## MgFeH4 [Cmcm, no. 63]
DFT-r2SCAN results
calculated density: 3.32 g/cm3
E_compound − E_competing phases: 141 meV per atom
E_coh per atom: 2.72 eV per atom

## CuBe [Pm-3m]
DFT-r2SCAN results
atomic volume: 9.6 A^3/atom
observed: volume 9.82 Å³/atom (diffraction)

## β-MoGe2 [I4/mmm, no. 139]
DFT-r2SCAN results
bulk elastic modulus: 177 GPa

## Cu2(CO3)Br2 [P2/c, no. 13]
r²SCAN+rVV10 results
current spin polarization P (maximized over direction): 0.0 %
max. AM spin splitting: 0.00 eV
average altermagnetic spin splitting: 0.000 eV
stabilization energy of the best altermagnetic state over the best non-altermagnetic state: -11.1 meV per magnetic atom

## CeThN2 [P4/nmm, no. 129]
DFT-r2SCAN results
calculated density: 9.83 g/cm3
E_compound − E_competing phases: 8 meV per atom
E_coh per atom: 6.60 eV per atom
D(EF): 0.59 per eV per atom

## BaSnF4 [P21/c, no. 14]
DFT-r2SCAN results
atomic volume: 19.8 A^3/atom

## Lu2VW2Si4 [P21/c, no. 14]
DFT-PBE results
magnetization M: 0.00 μB per atom

## La2NbSiN5 [Cc, no. 9]
G0W0 with the Wannier-Mott model (from r²SCAN) results
remark: with the binding by the Wannier-Mott model
calculated G0W0+BSE optical gap: 1.42 eV

## CrBe3 [P63/mmc, no. 194], spin polarisation off
DFT-r2SCAN results
calculated density: 3.75 g/cm3
E_coh per atom: 3.67 eV per atom
D(EF): 0.23 per eV per atom

## PbTaO4 [Cc, no. 9]
r²SCAN+rVV10 results
magnetization M: 0.00 μB per atom

## alpha-FeSO4 [Cmcm]
PBEsol+U+V (U and V by linear response) results
maximum local magnetic moment (PBEsol+U+V): 3.44 Bohr magnetons

## Na3HoCl6 [P21/c]
DFT-HSE06 results
remark: 4f levels left out
calculated min. direct gap: 6.81 eV

## TiNb2O7 [Cm, no. 8]
DFT-r2SCAN results
calculated density: 4.29 g/cm3
E_compound − E_competing phases: 9 meV per atom
E_coh per atom: 6.75 eV per atom
observed: TiNb2O7 (monoclinic, C2/m): density 4.34 g/cm³

## MgV2O6 [C2, no. 5]
DFT-HSE06 results
calculated min. direct gap: 4.76 eV

## CaLaCo4Zn6 [Cmmm, no. 65]
DFT-r2SCAN results
calculated density: 7.00 g/cm3
E_compound − E_competing phases: 146 meV per atom
E_coh per atom: 2.90 eV per atom
D(EF): 0.43 per eV per atom

## Be11C4N2 [P-4m2, no. 115]
diffusion Monte Carlo on cohesion (with LDA's fixed nodes) results
atomisation energy per atom calculated with diffusion QMC: 5.02 eV per atom

## CaCdB2O5 [Pc, no. 7]
DFT-r2SCAN results
magnetization M: 0.00 μB per atom

## Si2SeS3 [P21]
r²SCANh results
atomic volume: 25.6 A^3/atom

## Hf4O5S3 [R3, no. 146]
DFT-r2SCAN results
calculated min. direct gap: 3.86 eV

## PbFeF6 [R-3, no. 148]
r²SCAN+U results
formation enthalpy: -2.39 eV per atom

## SnTe2S6 [R-3, no. 148]
r²SCAN+rVV10 results
magnetization M: 0.00 μB per atom

## MgAgSn [F-43m]
DFT-r2SCAN results
formation enthalpy: -0.15 eV per atom

## VReRuGe [F-43m, no. 216]
DFT-r2SCAN results
formation enthalpy: -0.27 eV per atom

## LaAgZnAs2 [P3m1, no. 156]
r²SCAN+rVV10 results
calculated band gap: 0.57 eV

## CuSbF8 [Cmme, no. 67]
DFT-PBE results
formation enthalpy: -1.84 eV per atom

## BaZn2AlP3 [P42/mmc, no. 131]
LAK results
calculated density: 4.07 g/cm3
E_compound − E_competing phases: 118 meV per atom

## CuFeCl6 [R3]
r²SCAN+U+rVV10 results
calculated density: 3.09 g/cm3
E_compound − E_competing phases: 19 meV per atom

## SrCaCdPb [F-43m, no. 216]
DFT-r2SCAN results
magnetization M: 0.00 μB per atom

## CrF3 [R-3c, no. 167], double counting: following, kelvin: 600
PBEsol+DMFT at 600 K results
percentage of magnetic-ion-derived states at the poorer edge of the DMFT gap Eg, reported as 0 if Eg is zero or set by a wide band: 88 %
mean persistent Cr moment (DMFT): 2.9 Bohr magnetons

## Li4NBr [R-3m, no. 166]
r²SCAN+rVV10 results
calculated density: 2.50 g/cm3
E_compound − E_competing phases: 2 meV per atom
E_coh per atom: 3.02 eV per atom

## USbS [I4/mmm, no. 139]
r²SCAN+rVV10 results
atomic volume: 24.4 A^3/atom

## NiAs-type LaI
DFT-r2SCAN results
calculated density: 6.58 g/cm3
E_compound − E_competing phases: -7 meV per atom
E_coh per atom: 3.85 eV per atom
D(EF): 0.45 per eV per atom